{"compound": "NbSbP2O10", "space_group": "No. 99", "system": "biaxially strained by -1.6% in the (001) plane", "method": "DFT-r2SCAN", "remark": "without LO-TO splitting", "ω_max(Γ) [1/cm]": 1221}
{"compound": "YScCu2O2Se2", "space_group": "No. 99", "method": "DFT-PBEsol", "remark": "doubtful", "average high-frequency dielectric constant": 9.142, "polarization-averaged long-wavelength refractive index": 3.024}
{"compound": "InGaSe2Te", "space_group": "No. 8", "system": "biaxially strained by -1.5% in the (001) plane", "method": "r2SCAN+D3(BJ)", "E_strain [meV per atom]": 4.480, "average of the two in-plane principal stresses (tension taken as positive) [GPa]": -1.757}
{"compound": "K2AsF5", "space_group": "No. 107", "method": "G0W0+BSE", "E_B of the lowest-lying direct exciton [eV]": 2.533, "first bright exciton energy E_X [eV]": 5.932, "589 nm refractive index with excitonic contributions included": 1.501}
{"compound": "LiAgGa2Se4", "space_group": "No. 82", "method": "r2SCAN+D3(BJ)", "average high-frequency dielectric constant": 6.348, "polarization-averaged long-wavelength refractive index": 2.520}
{"compound": "Zn2HfTiN4", "space_group": "No. 10", "method": "DFT-HSE06", "mean bond length at the Zn site for 6-fold coordination [Å]": 2.248}
{"compound": "rutile germania", "space_group": "No. 136", "method": "PBE0", "theoretical band gap E_g [eV]": 4.41, "observed": "band gap 4.68 eV (rutile)"}
{"compound": "Sc4Nb4Sn3Ge", "space_group": "I4mm", "method": "DFT-PBEsol", "remark": "doubtful: the cell and its end members may not have kept one structure", "excess enthalpy over a mechanical mixture of P4/nmm ScNbGe and P4/nmm ScNbSn [meV per atom]": 13.89}
{"compound": "VSe (vanadium monoselenide)", "space_group": "No. 194", "system": "uniaxially strained by -2% along [0001]", "method": "DFT-HSE06", "remark": "not the ground state", "net magnetization [μB/atom]": 1.50}
{"compound": "TiSn2", "space_group": "No. 139", "method": "HISS", "theoretical band gap E_g [eV]": 0.00}
{"compound": "ordered Rb2S0.5Se0.5", "space_group": "No. 123", "method": "MS2", "E_f [eV per atom]": -1.13}
{"compound": "Li2Ga2Se3Te", "space_group": "C2", "system": "-2% biaxial strain in the (010) plane", "method": "DFT-PBEsol", "ε_s": 9.2}
{"compound": "Ta2NbMo3", "space_group": "No. 123", "method": "DFT-PBEsol", "average volume per atom [Å³ per atom]": 16.3}
{"compound": "Sc2InN3", "space_group": "No. 139", "system": "biaxially strained by +1.5% in the (001) plane", "method": "GW (G0W0@HSE06)", "theoretical band gap E_g [eV]": 1.71}
{"compound": "Ba2AuAs", "space_group": "No. 225", "method": "RPA@r2SCAN", "E_f [eV per atom]": -1.09}
{"compound": "La2RuTe", "space_group": "R-3m", "method": "DFT-r2SCAN", "min. optical phonon freq. at Γ (imag. as negative) [1/cm]": -92.73}
{"compound": "Al4N3As", "space_group": "No. 25", "method": "DFT-HSE06", "remark": "without LO-TO splitting", "ω_max(Γ) [1/cm]": 691}
{"compound": "CsInRuH6", "space_group": "No. 149", "method": "DFT-HSE06", "elastic constant C33 [GPa]": 58.28, "elastic constant C44 [GPa]": 4.09, "Hill-averaged Poisson ratio": 0.350}
{"compound": "LaCeNi2O6", "space_group": "No. 155", "method": "MS0", "remark": "doubtful: the average over energy may be far from the value at the Fermi level itself, and can even change the other way", "mean density of states in a window of roughly ±0.4 eV centred on E_F [states/eV per atom]": 1.380}
{"compound": "Cs3LuBrCl5", "space_group": "No. 1", "method": "PBEsol+D3", "conduction-band effective mass [mₑ]": 0.42}
{"compound": "Ti2Cr", "space_group": "No. 63", "system": "uniaxially strained by -1.2% along [010]", "method": "TPSS", "mean density of states in a window of roughly ±0.2 eV centred on E_F [states/eV per atom]": 1.345}
{"compound": "Ga2AsBi", "space_group": "No. 160", "method": "DFT-r2SCAN", "average volume per atom [Å³ per atom]": 27.3}
{"compound": "YIn4P5", "space_group": "No. 119", "method": "r2SCAN+D3(BJ)-ATM", "directionally averaged hole effective mass (harmonic mean) [mₑ]": 0.400}
{"compound": "LiCu2BiS4", "space_group": "I-42m", "system": "-1.5% biaxial strain in the (001) plane", "method": "PET-MAD-S 1.6 (machine-learned potential)", "remark": "without LO-TO splitting", "ω_max(Γ) [1/cm]": 403}
{"compound": "Ca2SeF2", "space_group": "No. 139", "method": "DFT-PBEsol", "bulk modulus B_0 [GPa]": 65}
{"compound": "Ge5Si", "space_group": "P21", "method": "PET-OMat-S (machine-learned potential)", "remark": "without LO-TO splitting", "ω_max(Γ) [1/cm]": 363}
{"compound": "B2PAs", "space_group": "No. 115", "system": "+1.5% (100) biaxial strain, out-of-plane dimension fixed", "method": "GFN1-xTB (tight binding)", "remark": "without LO-TO splitting", "ω_max(Γ) [1/cm]": 721}
{"compound": "Ni3ZnC", "space_group": "No. 221", "system": "biaxially strained by -0.8% in the (001) plane", "method": "DFT-HSE06", "average volume per atom [Å³ per atom]": 10.3}
{"compound": "LiNbOsPb", "space_group": "No. 216", "method": "DFT-HSE06", "theoretical direct gap E_g,dir [eV]": 1.818}
{"compound": "Ga3AlAsSb3", "space_group": "No. 25", "method": "DFT-HSE06", "theoretical direct gap E_g,dir [eV]": 0.976}
{"compound": "Sn3SSe5", "space_group": "No. 156", "method": "rev-vdW-DF2", "E_f [eV per atom]": -0.32}
{"compound": "V2CAl", "space_group": "No. 166", "method": "DFT-PBEsol", "direction-averaged ρλ [10⁻¹⁶ Ω m²]": 10.94, "basal-plane ρλ [10⁻¹⁶ Ω m²]": 10.90, "ρλ product along [001] [10⁻¹⁶ Ω m²]": 11.01, "Hill-averaged Poisson ratio": 0.310, "longitudinal wave velocity of the polycrystalline aggregate [km/s]": 7.494, "transverse elastic wave velocity in the polycrystal [km/s]": 3.929, "observed": "V2CAl (211 MAX phase, P63/mmc): Poisson's ratio 0.2, transverse speed of sound 4913 m/s; V2CAl (P63/mmc): longitudinal speed of sound 7.989 km/s (polycrystal, ultrasonic speeds of sound)"}